Computed values

We ran DFT-r2SCAN on Ge1 Ni6 Si2 [P-62c] and found that its mean atomic volume is 11.1 Å³ per atom. We ran DFT-r2SCAN on Ba1 N2 Sn1 [I-42d] and found that its theoretical density is 6.36 g cm⁻³, its decomposition energy ΔEd (compound minus competing phases) is 79 meV/atom and its energy of cohesion is 4.16 eV/atom. We ran DFT-r2SCAN on Al1 Cs2 K1 O3 [C2/m] and found that its theoretical density is 4.32 g cm⁻³ and its energy of cohesion is 4.15 eV/atom. We ran DFT-HSE06 on Ge3 Pb1 Se4 [Pm] and found that its theoretical VBM–CBM gap is 1.14 eV. When a Be1 Pa1 Rh3(211) slab [Pm-3m] is calculated with DFT-r2SCAN, the surface energy σ is 1.44 J m⁻². When Li3AlSe3 [P1] is calculated with r2SCAN+rVV10, the formation energy is -1.28 eV/atom. When Al4 Pa1 [I4/mmm] is calculated with DFT-r2SCAN, the net magnetic moment μ is 0.00 μB/atom. When Si: the Si(001) surface with 1 B, 2 Cl and 2 H added, structure 41d41e is calculated with PBEsol, the relative energy (starting structure = 0) is -0.04 eV. When Be1 Li2 O2 [I-42d] is calculated with G₀W₀@r2SCAN, the minimum over k of Ec(k) − Ev(k) in r2SCAN-based G0W0 is 9.05 eV and the r2SCAN-based G0W0 direct–fundamental gap difference is 0.00 eV. We ran DFT-r2SCAN on ZrCuSn [Pnma] and found that its formation energy is -0.43 eV/atom. When Cu2 Er1 Si2 [I4/mmm] is calculated with DFT-r2SCAN, the theoretical density is 7.61 g cm⁻³, the decomposition energy ΔEd (compound minus competing phases) is -103 meV/atom and the total density of states (TDOS) at EF is 0.21 per eV per atom. When Be2 O3 Zn1 [Cc] is calculated with DFT-r2SCAN, the theoretical density is 4.41 g cm⁻³, the decomposition energy ΔEd (compound minus competing phases) is 68 meV/atom and the energy of cohesion is 5.40 eV/atom. When Ir2 Pd1 Pt2 [I4/mmm] is calculated with DFT-r2SCAN, the mean atomic volume is 14.8 Å³ per atom. We ran r2SCAN with spin-orbit coupling on W2Se2IBr [P-4m2] and found that its valence-band-edge spin splitting calculated with r²SCAN is 19 meV, its valence-band-edge Rashba constant calculated with r²SCAN is 0.17 eV Å, its proportion of spin along one axis at the top of the valence band (r2SCAN meta-GGA) is 50 %, its overall single-axis fraction of the VBM spin texture (r2SCAN) is 50 % and its CBM spin splitting (r2SCAN) is 1 meV. When Al2O3: α-Al2O3 with 1 O and 1 H added, in charge state −1, structure c92a01 is calculated with DFT-r2SCAN, the relative energy (starting structure = 0) is -1.49 eV. When Li2PbMoO6 [R3] is calculated with r2SCAN+rVV10, the formation energy is -1.86 eV/atom. When Mg1 Se2 Zn1 [P-4m2] is calculated with r2SCAN+rVV10, the theoretical VBM–CBM gap is 1.80 eV. We ran DFT-r2SCAN on Al8 Pt3 Ti2 [P4/mmm] and found that its highest magnetic moment on any atom is 0.59 Bohr magnetons, its μ0M is 0.00 T, its magnitude of the spin polarization at the Fermi level is 0.0 % and its min(E_non-FM) − EFM is -21 meV per magnetic atom. When LiCdBO3 [P-6] is calculated with DFT-r2SCAN, the theoretical density is 4.56 g cm⁻³, the decomposition energy ΔEd (compound minus competing phases) is -19 meV/atom and the energy of cohesion is 5.04 eV/atom. When LiCdBO3 (P-6) is measured, the density is 4.5 g/cm³ (hexagonal, single crystal). When GaSe with 10^18.1 cadmium dopant atoms per cubic centimetre, synthesized at 700 °C with the anion share set to 1 is calculated with HSE06 defect energies in mass action (remark: in holes, at the solubility limit), the log₁₀(doping limit/cm⁻³) is 15.49. We ran drift-diffusion with HSE06 capture coefficients and PBE+U band edges corrected to HSE06 on Hg incorporated in a layer of Ga21In15N36 400 nm thick with a dopant density of 2e17 per cm³ and found that its open-circuit photovoltage is 1.50 V. When beta-AlH3 is calculated with DFT-r2SCAN, the theoretical density is 1.09 g cm⁻³, the decomposition energy ΔEd (compound minus competing phases) is 10 meV/atom and the energy of cohesion is 2.71 eV/atom. When AlH3 (R-3c) is measured, the cohesive energy is 2.67 eV per atom. When AlH3 (α, R-3c) is measured, the density is 1.477 g/cm³. When Co1 Ni1 Si4 [P4/mmm] (spin polarization neglected) is calculated with DFT-r2SCAN, the mean atomic volume is 12.6 Å³ per atom. When a Br2 In2 O5 Sr3(001) slab [I4/mmm] is calculated with r2SCAN+rVV10, the ionization potential (semilocal DFT) is 6.11 eV and the electron affinity χ from a semilocal functional is 3.68 eV. When Be1 Li1 P1 [P4/nmm] is calculated with TASK, the theoretical Eg^dir − Eg (TASK) is 0.45 eV. When TiN: the TiN(001) surface with 1 O and 2 H added, and 1 Ti removed, structure da1e3b is calculated with PBEsol, the relative energy (starting structure = 0) is -1.42 eV. When a La1 Rh2 Si2(103) slab [I4/mmm] is calculated with DFT-r2SCAN, the surface energy σ is 1.39 J m⁻². When K2CdP2O7 [C2] is calculated with a hybrid's calculation of manganese's light (HSE06 ΔSCF on r2SCAN+U's structure, scaled to measurement), the Mn²⁺ photoluminescence (PL) energy is 2.09 eV. When HO–Si(NH)(O)–CH2–Si–H dimers at +2% strain is calculated with DFT-PBE, the E_strain + E_steric is 0.58 eV per dimer and the ionization energy is 3.89 eV. When the (10-11) surface of LiPaO3 [R-3m] is calculated with r2SCAN+rVV10, the surface energy σ is 1.08 J m⁻². We ran the study of a defect (r2SCAN, against HSE06's band edges) on interstitial H in RbBa3(N3)Te3 [P2/m] and found that its ΔE_form(H_i, q = +1) at the VBM is 0.76 eV and its defect formation energy at mid-gap under the most favorable growth conditions is 1.95 eV. We ran r2SCAN+rVV10 on antiperovskite Ba3SnO and found that its bulk modulus is 43 GPa, its G-modulus is 29 GPa and its Young's modulus is 71 GPa.